Computed values

## h-MgO [P63/mmc], (10-10) surface, 12.2 Å film
DFT (PBE) results
ionization potential (IP): 5.2 eV
measured: MgO (Fm-3m): ionisation energy = 9.1 eV (UPS)

## cubic PdSe₂(111) surface, film thickness 11.0 Å
r2SCAN meta-GGA results
WF: 5.6 eV
measured: PdSe2 (puckered pentagonal layered, Pbca): work function = 4.88 eV (film, 20 layers, Kelvin probe force microscopy)